Computed values

When Sn<sub>2</sub>NiU [#129] is calculated with AM05 (remark: not the ground state; doubtful: it includes the strain energy of another functional's geometry), the formation energy is -0.12 eV/atom. When Lu2C3N6 [C2/m] (on the lattice of Y2C3N6) is calculated with hybrid DFT (HSE06), the computed band gap is 3.69 eV. We ran AM05 on CrPt2Al [P4/mmm] (on the lattice of CrPt2Ga) and found that its density of states within about 0.4 eV of the Fermi level is 0.451 states/eV per atom and its largest spin moment on one atom is 3.429 μB. We ran DFT (r2SCAN) on In<sub>2</sub>Cr<sub>2</sub>C [#194] and found that its density of states within about 0.2 eV of the Fermi level is 0.509 states/eV per atom, its spin polarisation near the Fermi level is 13.50 % and its largest spin moment on one atom is 1.363 μB. We ran DFT (r2SCAN) on Ga<sub>2</sub>Cu<sub>4</sub>AgLiS<sub>8</sub> [#38] (at 15 GPa) and found that its volume is 16.2 Å³/atom. We ran DFT (r2SCAN) on NiPt<sub>5</sub>Fe<sub>6</sub> [#71] (+2% biaxial strain in the (100) plane) and found that its density of states within about 0.4 eV of the Fermi level is 0.623 states/eV per atom, its spin polarisation near the Fermi level is -52.28 %, its largest spin moment on one atom is 3.257 μB, its energy relative to the unstrained cell is 6.821 meV/atom and its mean in-plane stress, positive in tension is 3.902 GPa. We ran DFT (PBEsol) on layered perovskite strontium pyroniobate [#36] and found that its volume is 13.7 Å³/atom. Measurements on it find a volume of 13.58 Å³/atom (diffraction). When Ti6CrSb2 [Amm2] (-1% uniaxial strain along [001]) is calculated with MACE-MPA-0 (machine-learned potential) (remark: doubtful: it relaxed to a cell whose proportions differ from the given one's by over 8%), the volume is 17.6 Å³/atom. When C<sub>4</sub>H<sub>6</sub>Te<sub>2</sub> [#43] is calculated with rVV10, the volume is 15.0 Å³/atom. We ran MGGAC on In<sub>2</sub>La<sub>4</sub>O [#139] and found that its density of states within about 0.2 eV of the Fermi level is 0.627 states/eV per atom. When Sn<sub>2</sub>ZrS<sub>4</sub>Se<sub>2</sub> [#12] (+3% biaxial strain in the (001) plane, other dimensions held) is calculated with r2SCAN0, the computed smallest direct gap is 2.030 eV. We ran hybrid DFT (HSE06) on Pb2HgZn2Te5 [R3m] (on the lattice of Cd2HgZn2Te5) and found that its computed band gap is 0.54 eV. We ran DFT (PBEsol) on AgMo<sub>4</sub> [#87] and found that its formation energy is 0.35 eV/atom. When Sn<sub>3</sub>SiS<sub>4</sub>Se<sub>4</sub> [#10] (+1.5% biaxial strain in the (100) plane) is calculated with PET-OMAD-S+D3(BJ) (machine-learned potential) (remark: doubtful: it relaxed to a cell whose proportions differ from the given one's by over 8%), the volume is 21.7 Å³/atom. We ran DFT (PBEsol) on VZr<sub>2</sub>Ge<sub>6</sub> [#21] (remark: without LO-TO splitting) and found that its highest zone-center phonon is 261 cm-1. When chalcopyrite zinc silicon phosphide is calculated with TASK, the computed smallest direct gap is 2.030 eV. When it is measured, the smallest direct gap is 3.03 eV (80 K, thermoreflection). We ran MACE-MPA-0 (machine-learned potential) on Mg5Sc3 [I4/mmm] and found that its elastic constant C44 is 45.58 GPa, its Poisson's ratio (Hill average) is 0.270, its longitudinal speed of sound in a polycrystal is 5.961 km/s, its transverse speed of sound in a polycrystal is 3.346 km/s and its elastic Debye temperature is 390.4 K. When B19 TiAu [Pmma] is calculated with DFT (r2SCAN), the longest distance from Au to its first shell of neighbours is 2.983 Å. We ran DFT (LDA) on Sn<sub>3</sub>Si<sub>3</sub>C<sub>4</sub>Ge<sub>2</sub> [#156] (at 4 GPa) and found that its density of states within about 0.4 eV of the Fermi level is 0.143 states/eV per atom. We ran DFT (LDA) on Ag4Sn3Se8 [R-3m] (-0.8% biaxial strain in the (11-20) plane) and found that its computed band gap is 0.00 eV. We ran CHGNet 0.3.0 (machine-learned potential) on NiAs-type aluminum arsenide (+1% biaxial strain in the (0001) plane) and found that its volume is 18.8 Å³/atom. As measured, unstrained AlAs (F-43m) has a volume of 22.67 Å³/atom (diffraction). We ran PET-OMat-S (machine-learned potential) on AlNiRu<sub>2</sub> [#225] (-1% biaxial strain in the (001) plane) and found that its volume is 12.9 Å³/atom. We ran MS2 on Al<sub>2</sub>Fe<sub>3</sub>Ti [#123] (-3.6% biaxial strain in the (001) plane) and found that its computed band gap is 0.00 eV. We ran vdW-DF2 on Ga<sub>2</sub>Pt<sub>2</sub>ScSr [#164] and found that its formation energy is -0.98 eV/atom. When CrPt2Cu [P4/mmm] is calculated with SevenNet-l3i5 (machine-learned potential), the volume is 13.6 Å³/atom. We ran MACE-MPA-0 (machine-learned potential) on SnIn<sub>3</sub>Au<sub>2</sub>Ag<sub>10</sub> [#47] (remark: without LO-TO splitting) and found that its highest zone-center phonon is 137 cm-1. When Be<sub>2</sub>Cd<sub>3</sub>Se<sub>4</sub>Te [#44] is calculated with DFT (r2SCAN), the computed smallest direct gap is 1.204 eV. We ran MACE-MPA-0 (machine-learned potential) on Hg<sub>3</sub>CuMg<sub>2</sub>O<sub>6</sub> [#12] and found that its volume is 13.8 Å³/atom. When Mo<sub>2</sub>Sb<sub>3</sub> [#167] is calculated with DFT (LDA), the density of states within about 0.2 eV of the Fermi level is 0.979 states/eV per atom. We ran PET-OMAD-S+D3(BJ) (machine-learned potential) on BiSnSe<sub>3</sub> [#148] and found that its elastic constant C44 is 19.75 GPa and its Poisson's ratio (Hill average) is 0.300. When CrZrSi<sub>4</sub>C<sub>6</sub> [#25] (-1% uniaxial strain along [001]) is calculated with DFT (PBEsol), the density of states within about 0.4 eV of the Fermi level is 0.237 states/eV per atom, the spin polarisation near the Fermi level is 7.09 %, the largest spin moment on one atom is 0.710 μB, the energy relative to the unstrained cell is 0.862 meV/atom and the uniaxial stress, positive in tension is -2.414 GPa. We ran LAK on Ag<sub>3</sub>AsS<sub>4</sub> (silver thioarsenate) [#121] (remark: doubtful: it includes the strain energy of another functional's geometry) and found that its formation energy is -0.25 eV/atom.